Crystal, Space group, System, Theory, Remark, Conduction-band effective mass [m_0], experiment
InGaZnO₄, R3m, -, PBE, -, 0.18, InGaZnO4 (R-3m): electron mass 0.2 m_e (Seebeck coefficient against carrier density)
PbZrO2Se, P4/mmm, at 5 GPa, PBEsol, -, 0.13, -
Al₄B₃P₇, Cm, -, LDA, doubtful, 0.35, -
MgZnSSe, P3m1, -, PBEsol, -, 0.17, -
B1 AgCl, -, "+2.4% biaxial strain in the (111) plane, other dimensions held", PBE, -, 0.27, "unstrained AgCl (Fm-3m): electron mass 0.43 m_e (polaron mass, cyclotron resonance)"
In2Ga3AlN6, P3m1, -1.6% biaxial strain in the (11-20) plane, PBE, -, 0.11, -
CsH₂SbO₄, P2₁, -0.75% biaxial strain in the (001) plane, revPBE, -, 0.74, -
TaSbO₅, Pm, "+1.6% biaxial strain in the (100) plane, other dimensions held", PBE, -, 0.46, -